Computed values

Within GGA-PBEsol, Fe$_{3}$Ga in I4/mmm, no. 139 is found to have a magnetic moment per atom of 1.5 μB/atom.
The neutral v$_{\mathrm{Ca}}$ defect in CaVB$_{4}$ in P6/mmm, no. 191 (24-atom supercell, elemental reference states) was studied in PET-OMAD-S (machine-learned potential), where its ΔE$_{f}$ equals 2.0 eV.
anti-CdCl2-type caesium oxide was studied in SevenNet-l3i5 (machine-learned potential), where its average volume per atom equals 36 A^3/atom. When Cs2O (R-3m) is measured, the volume is 33.10 Å³/atom (diffraction).
Within vdW-DF2, the neutral V$_{\mathrm{Ba}}$ defect (13-fold site) in Ba$_{4}$Ni in Fdd2, no. 43 (30-atom supercell) is found to have a DOS near E$_{F}$ (about ±0.4 eV) of 1.047 states/eV per atom.
Within GGA-PBEsol, a BaAgSn(100) slab in P4/nmm, no. 129 (4.9 Å thin film) is found to have a theoretical VBM–CBM gap of 0.0 eV.
Within HSE06, the neutral P$_{\mathrm{Al}}$ defect (site 2 of 3) in GaAl$_{3}$PSb$_{3}$ in R3m, no. 160 (32-atom supercell) is found to have a DOS near E$_{F}$ (about ±0.4 eV) of 0.077 states/eV per atom.
Within HISS, Zr substituting for La in LaRuAsO in P4/nmm (25% Zr) is found to have a DOS near E$_{F}$ (about ±0.4 eV) of 0.113 states/eV per atom.
Within r2SCAN+SOC, HfNbCN in P3m1, no. 156 is found to have a DOS near E$_{F}$ (about ±0.4 eV) of 0.315 states/eV per atom.
Within rMS-RPBEl, the Cd$_{\mathrm{Hg}}$ defect (site 5 of 5) in Hg$_{5}$Zn$_{2}$Se$_{2}$Te$_{5}$ in Cm, no. 8 (1/15 substitution) is found to have a theoretical E$_{LUMO}$ − E$_{HOMO}$ of 0.000 eV.
GeBi2Se4 in R-3m (under +0.8% of biaxial strain in the (0001) plane (on the ordered crystal's own axes)) was studied in BLYP, where its DOS near E$_{F}$ (about ±0.4 eV) equals 0.462 states/eV per atom.
In$_{4}$Al$_{2}$P$_{3}$As$_{3}$ in R3, no. 146 was studied in TPSS (remark: doubtful: it includes the strain energy of another functional's geometry), where its formation enthalpy equals -0.3 eV per atom.
AlBiO3 in C2/m was studied in HSE06, where its average distance between Bi and its 3 nearest neighbours equals 2.173 Å.
Within GGA-PBEsol, an YNiGe$_{3}$(100) slab in Cmmm, no. 65 (6.1 Å thin film) is found to have an electron work function of 4.3 eV.
The Ga$_{\mathrm{Si}}$ defect (site 1 of 8) in GeSi$_{8}$C in R3m, no. 160 (1/32 substitution) was studied in TPSS (remark: doubtful: it includes the strain energy of another functional's geometry), where its energy of substitution equals 0.7 eV.
Within HSEsol+SOC, a TaSn$_{2}$(0001) slab in P6$_{4}$22, no. 181 (12.3 Å thin film) is found to have an electron work function of 4.3 eV.
YLuH$_{2}$O$_{2}$S$_{2}$ in Pm, no. 6 was studied in MS-PBEl, where its formation enthalpy equals -2.0 eV per atom.
CaSnO$_{3}$ (calcium stannate) in Cmcm, no. 63 was studied in rigid-ion Morse (force field), where its bulk elastic modulus equals 151 GPa. In experiments on CaSnO3 (GdFeO3-type perovskite, Pnma), the bulk modulus is 163 GPa (isothermal, from high-pressure compression).
A neutral Al interstitial in HfZr3Al2C2 in P3m1 (32-atom cell, from the pure elements) was studied in r2SCAN-L, where its ΔE$_{f}$ equals -1.1 eV.
Within r²SCAN, the Zn$_{\mathrm{Co}}$ defect in RuFeCoGa in F-43m, no. 216 (25% Zn-doped) is found to have a DOS near E$_{F}$ (about ±0.4 eV) of 0.365 states/eV per atom, a DOS spin polarization near E$_{F}$ of 1.19 %, a net magnetic moment of the simulation cell (spin only) of 17.76 μB and a largest on-site spin moment of 3.041 μB.
Within PET-MAD-S 1.6 (machine-learned potential), ZrScPd$_{16}$ in C2/m, no. 12 is found to have a formation enthalpy of -0.4 eV per atom.
A (100)-oriented film of HfTa$_{2}$Al$_{2}$ (film thickness ~11 Å, plane indexed on the ordered lattice) was studied in mBEEF, where its electron work function equals 4.2 eV.
Within vdW-DF3-opt2, a SrPdAgSi$_{2}$(100) slab in I-4m2, no. 119 (8.7 Å thin film) (remark: doubtful: it includes the strain energy of another functional's geometry) is found to have a surface energy per unit area of 1.2 J/m^2.
The (001) surface of KScTi2O6 in C2/c (11.7 Å film) was studied in r²SCAN, where its ionisation energy equals 6.3 eV.
The neutral V$_{\mathrm{Se}}$ defect in a sheet of PtSe$_{2}$Br$_{2}$ (20-atom supercell) was studied in HISS (remark: doubtful), where its E$_{vac}$ − E$_{CBM}$ equals 6.4 eV.
Within GW (G₀W₀@r2SCAN), the neutral In$_{\mathrm{Ga}}$ defect in ordered In$_{0.5}$Ga$_{0.5}$N in P-4m2, no. 115 (32-atom supercell) is found to have a theoretical largest gap near E$_{F}$ of 1.017 eV and a theoretical E$_{LUMO}$ − E$_{HOMO}$ of 1.017 eV. In the lab, In0.5Ga0.5N (alloy, wurtzite, P63mc) shows a band gap of 1.75 eV (film, 295 K, optical absorption).
The neutral Zn$_{\mathrm{Mo}}$ defect in MoPd$_{6}$Zn in P4/mmm, no. 123 (32-atom supercell, elemental reference states) was studied in GAM (remark: doubtful: it includes the strain energy of another functional's geometry), where its ΔE$_{f}$ equals -1.8 eV.
A neutral O vacancy (next to 6 Zn) in MgZn2O3 in P-3m1 (24-atom cell, from the pure elements) was studied in LDA (remark: doubtful: it includes the strain energy of another functional's geometry), where its ΔE$_{f}$ equals 4.7 eV.
Within r²SCAN, an ordered PbS$_{0.6}$Se$_{0.4}$(110) slab in I4/mmm, no. 139 (6.0 Å thin film) is found to have a surface energy per unit area of 0.1 J/m^2.
TaV$_{3}$CrRh in Pm, no. 6 was studied in HSE06, where its DOS near E$_{F}$ (about ±0.4 eV) equals 0.442 states/eV per atom and its ΔE$_{mix}$ vs. Cmmm V$_{4}$CrRh and Cmmm Ta$_{4}$CrRh equals 38.42 meV atom⁻¹.
Within HISS, the (110) surface of Ti3Ta2Ru4Co in P4mm (6.4 Å film) is found to have a theoretical VBM–CBM gap of 0.0 eV.
CsK$_{2}$AsO$_{4}$ in I-42m, no. 121 was studied in SevenNet-l3i5 (machine-learned potential) (remark: without LO-TO splitting), where its top zone-centre optical mode equals 745 cm^-1.
Within GGA-PBEsol, Ta$_{4}$Os$_{3}$Ru in C2, no. 5 is found to have a DOS near E$_{F}$ (about ±0.4 eV) of 0.666 states/eV per atom and a ΔE$_{mix}$ vs. Imma TaRu and Imma TaOs of -4.504 meV atom⁻¹.